LDA predicts that InS2Tl (space group R3m) has a hole effective mass mh* harmonically averaged over directions of 0.335 m0. Experiment gives unstrained CSi (cubic, F-43m) a refractive index of 2.65 (at 589 nm). HSE06+BSE gives zinc-blende CSi (biaxially strained by +4.5% in the (111) plane) a 589 nm refractive index with excitonic contributions included of 2.833. PBEsol predicts that SeTe4Zn5 (space group I-4) (remark: doubtful) has a total (electronic + ionic) dielectric constant of 11. Experiment gives CGeV2 (P63/mmc) a resistivity of 21 μΩ cm (295 K). r2SCAN gives CGeV2 (space group P6_3/mmc) a room-temperature resistivity of 29 μΩ-cm. MACE-MPA-0 (machine-learned potential) gives GeNaSb (space group P6_3mc) (remark: without LO-TO splitting) a highest optical phonon frequency at Γ of 181 cm⁻¹. PET-OMat-S (machine-learned potential) predicts that AgInSn2 (space group P4/mmm) (remark: without LO-TO splitting) has a highest optical phonon frequency at Γ of 111 cm⁻¹. r2SCAN+D3(BJ)-ATM predicts that Al3GaN3P (space group Cm) has a conduction-band effective mass of 0.28 m0. HSE06 predicts that Ba2CuN2 (space group I4/mmm) has a calculated band gap Eg of 0.0 eV. r2SCAN predicts that GaInNi2 (space group P4/mmm) has an E_form of -0.2 eV per atom. r2SCAN+D3(BJ) gives Bi2F2STe (space group P3m1) a conduction-band effective mass of 0.44 m0. r2SCAN gives AuInSe4 (space group C2/m) a density of states within about 0.2 eV of the Fermi energy of 0.213 states/eV per atom. r2SCAN gives AuCuZr4 (space group Cmmm) a D_calc of 8.511 g/cm³, a mean distance to the closest neighbouring atom of 2.929 angstrom, a lattice parameter along the a axis of 4.602 angstrom, a b-axis length of 11.54 angstrom, a c-axis lattice parameter of 4.597 angstrom and a mean Au-site bond distance (CN = 8) of 2.931 angstrom.